We ran PBE+D3(BJ) on rocksalt silicon carbide (space group Fm-3m, #225) (uniaxially strained by +3.6% along [111]) and found that its V/N is 8.4 Å^3/atom. In the lab, unstrained SiC (24-layer polytype, R3m) shows a volume of 10.37 Å³/atom (diffraction).

We ran r2SCAN meta-GGA on orthorhombic barium orthosilicate and found that its V/N is 16.2 Å^3/atom. As measured, it has a volume of 15.84 Å³/atom (diffraction).

When lithium sodium arsenide (Li2NaAs) (space group Fm-3m, #225) is calculated with DFT (PBEsol), the V/N is 16.4 Å^3/atom.

When GaInSbAs (space group Pmm2, #25) is calculated with PET-OMat-S (machine-learned potential), the V/N is 29.9 Å^3/atom.